Q: What does r2SCAN give for In6N4PAs (space group P3m1) (at 4 gigapascals)?
A: The volume is 18.3 Å³/atom.

Task: estimate the r2SCAN result for FeCoMn (space group Pnma) (uniaxial [010] strain of +2%).
Answer: volume 10.1 Å³/atom

Task: estimate the OFR2 result for CrAs2 (chromium diarsenide) (space group Pa-3).
Answer: volume 18.2 Å³/atom

Task: estimate the r2SCAN result for ZrNiSi3 (space group Cmmm).
Answer: volume 14.9 Å³/atom

Q: What does N12 give for Ag2BiAsSe4 (space group Imma)?
A: The volume is 22.7 Å³/atom.

Task: estimate the PBEsol result for VTaNbN3 (space group P3m1) (at 12 gigapascals).
Answer: volume 9.5 Å³/atom

Task: estimate the r2SCAN result for Ti6CoAg (space group I4/mmm).
Answer: volume 16.0 Å³/atom

Task: estimate the SevenNet-0 (machine-learned potential) result for Ti2Ga3 (space group Cmcm).
Answer: volume 16.3 Å³/atom
In experiments on Ti2Ga3 (P4/m), the volume is 15.84 Å³/atom (diffraction).

Task: estimate the PET-OMAD-S (machine-learned potential) result for Bi2Se3 (bismuth selenide) (space group P-421c).
Answer: volume 31.3 Å³/atom
As measured, Bi2Se3 (R-3m) has a volume of 28.38 Å³/atom (diffraction).

Q: What does r2SCAN give for Ta3TiC2Si2 (space group P3m1)?
A: The volume is 13.5 Å³/atom.

Q: What does r2SCAN give for MgHg2Be2Te5 (space group R3m) (at 4 gigapascals)?
A: The volume is 27.7 Å³/atom.

Task: estimate the HSE06+D3 result for Ga7AlTe2Se6 (space group P3m1).
Answer: volume 26.5 Å³/atom

Task: estimate the r2SCAN result for Ba2Ca2LiZn (space group Amm2).
Answer: volume 41.1 Å³/atom

Q: What does PET-OMAD-S (machine-learned potential) give for CuCd2ScTe4 (space group C2)?
A: The volume is 31.8 Å³/atom.

Task: estimate the PET-OMAD-S (machine-learned potential) result for Ti4Pd4Cu4Ga2AlIn (space group I-42m).
Answer: volume 14.4 Å³/atom

Task: estimate the r2SCAN result for Co2PdSiO4 (space group Fmm2) (-1.5% (001) biaxial strain).
Answer: volume 11.6 Å³/atom

Task: estimate the r2SCAN+D3(BJ) result for NdOI (space group P4/nmm) (remark: doubtful: the cell isn't fully relaxed).
Answer: volume 25.1 Å³/atom

Task: estimate the PBEsol result for MnCr2SiSe6 (space group R3) (+1% (0001) biaxial strain).
Answer: volume 19.5 Å³/atom

Task: estimate the HSEsol result for Sr3TiSnO7 (space group I4mm).
Answer: volume 13.2 Å³/atom

Task: estimate the mBEEF result for Lu3AlO (space group Pm-3m).
Answer: volume 19.2 Å³/atom

Task: estimate the PBEsol result for β-manganese monoboride (uniaxial [010] strain of -1.5%).
Answer: volume 8.0 Å³/atom
In experiments on unstrained MnB (Pnma), the volume is 8.59 Å³/atom (300 K, diffraction).

Q: What does r2SCAN give for orthorhombic perovskite magnesium titanate?
A: The volume is 9.8 Å³/atom.
When MgTiO3 (R-3) is measured, the volume is 10.26 Å³/atom (diffraction).

Q: What does PET-OMat-S (machine-learned potential) give for MoFe3B4 (space group Pm)?
A: The volume is 8.7 Å³/atom.

Q: What does PET-OMat-S (machine-learned potential) give for MoAu4 (space group C2/m) (+1% (010) biaxial strain)?
A: The volume is 17.5 Å³/atom.

Task: estimate the r2SCAN+D3(BJ) result for TlSe-type InGaSe2 (at 1 gigapascals).
Answer: volume 24.6 Å³/atom

Task: estimate the HSE06 result for YLu2TaO7 (space group Cmcm) (+0.75% (001) biaxial strain).
Answer: volume 13.0 Å³/atom

Task: estimate the PBEsol result for Zn3MnO4 (space group Pmmm).
Answer: volume 9.9 Å³/atom

Task: estimate the MS1 result for Ga2Al4N5P (space group P3m1).
Answer: volume 12.1 Å³/atom

Task: estimate the BLYP result for hexagonal tantalum diboride.
Answer: volume 9.5 Å³/atom
In experiments on TaB2 (P6/mmm), the volume is 8.93 Å³/atom (diffraction).

Q: What does HSE06 give for InAl5As3P3 (space group P3m1) (at 3 gigapascals)?
A: The volume is 21.7 Å³/atom.

Task: estimate the PBEsol result for Tl4MnSnF12 (space group R-3m) (at 8 gigapascals).
Answer: volume 14.1 Å³/atom

Q: What does r2SCAN give for alpha-tungsten carbide (+1.5% (11-20) biaxial strain)?
A: The volume is 10.6 Å³/atom.
Experiment gives unstrained WC (P-6m2) a volume of 10.38 Å³/atom (diffraction).